trirutile-type Bi2MgO6 (001), 19.6 Å film; hybrid DFT (HSE06); calculated band gap 1.52 eV [experiment: Bi2MgO6 (P42/mnm): optical gap 1.8 eV (at an unstated temperature, on a degenerate n-type polycrystal)]
Pb6Se5Te (010) (No. 12), 13.1 Å film; hybrid DFT (HSE06); calculated band gap 1.50 eV
PbSe6Sn5 (010) (No. 12), 19.0 Å film; hybrid DFT (HSE06); calculated band gap 0.16 eV
In3P2As (P63mc), (10-10) surface, 3.6 Å film; HSEsol; calculated band gap 2.28 eV
GaGeMn (No. 139); hybrid DFT (HSE06); calculated band gap 0.00 eV
CaPtSn (P-62m), (10-10) surface, 12.7 Å film; SG4; calculated band gap 0.00 eV
Co4Sb2Sc (100) (No. 136), 10.9 Å film; HSEsol; calculated band gap 0.00 eV
F5SrY (No. 12); DFT (LDA); calculated band gap 6.12 eV
Cs3RbBi4H4 (P1); hybrid DFT (HSE06); calculated band gap 0.70 eV
GePtTa (No. 62); optPBE-vdW; calculated band gap 0.00 eV
In2Ga2S5Se (C2), (100) surface, 18.6 Å film; hybrid DFT (HSE06) (remark: doubtful: the cells may differ in a second way, such as a distortion that only some of them made, so their differences needn't come from the stated change); calculated band gap 1.94 eV
AgBeCl4Cu (No. 82); DFT (r2SCAN); calculated band gap 2.28 eV
Co2Rh (001) (No. 129), 10.4 Å film; DFT (LDA); calculated band gap 0.00 eV
Mo5Ta (10-10) (No. 164), 7.7 Å film; hybrid DFT (HSE06); calculated band gap 0.00 eV
palladium monotelluride (PdTe) (No. 160); hybrid DFT (HSE06); calculated band gap 0.00 eV [experiment: PdTe (P63/mmc): band gap 0 eV (a metal, no gap)]
Cu5PtZn6 (001) (No. 71), 11.5 Å film; hybrid DFT (HSE06); calculated band gap 0.00 eV
BaCuIrNi (No. 160); hybrid DFT (HSE06); calculated band gap 0.00 eV
AgMnZn (100) (No. 129), 4.2 Å film; PBEsol+DMFT; calculated band gap 0.00 eV
melilite-type Be2O7SiY2; HISS; calculated band gap 7.94 eV
Ag3Cu (001) (No. 129), 15.3 Å film; DFT (r2SCAN); calculated band gap 0.00 eV
Pd3Sr2 (No. 64); hybrid DFT (HSE06); calculated band gap 0.00 eV
D022 niobium trialuminide (100), 7.6 Å film; DFT-PBEsol; calculated band gap 0.00 eV [experiment: bulk NbAl3 (tI8 (Al3Ti type), I4/mmm): band gap 0 eV (a metal, no gap)]
KLi2LuSb2 (11-20) (No. 164), 9.2 Å film; DFT (r2SCAN); calculated band gap 1.16 eV
copper disulfide (CuS2) (No. 166); r²SCAN+D3(BJ)-ATM; calculated band gap 0.00 eV [experiment: CuS2 (Pa-3): band gap 0 eV (a metal, no gap)]
nickel selenide (NiSe) (No. 164); PBEsol+DMFT; calculated band gap 0.00 eV
AlIn2NP2 (010) (No. 44), 7.9 Å film; HISS; calculated band gap 1.17 eV
NbV2B6 (R-3m); DFT (LDA); calculated band gap 0.00 eV
YbNi2P2 (I4/mmm); hybrid DFT (HSE06); calculated band gap 0.00 eV
tin telluride (SnTe) (No. 62), two-dimensional crystal, 1 layer; rVV10; calculated band gap 0.80 eV [experiment: SnTe (ferroelectric distorted rock salt, 1 unit cell thick, Fm-3m): band gap 1.5 eV (few layers, film, 0.63 nm, (001) face, 4.7 K, scanning tunneling spectroscopy)]
Co3Si2 (P-3m1), (10-10) surface, 9.7 Å film; hybrid DFT (HSE06); calculated band gap 0.00 eV
W2CoNi2Si4 (Imm2); hybrid DFT (HSE06); calculated band gap 0.00 eV
thallium metaphosphate (TlPO3) (No. 14), (001) face, 18.1 Å film; HSE12s; calculated band gap 5.25 eV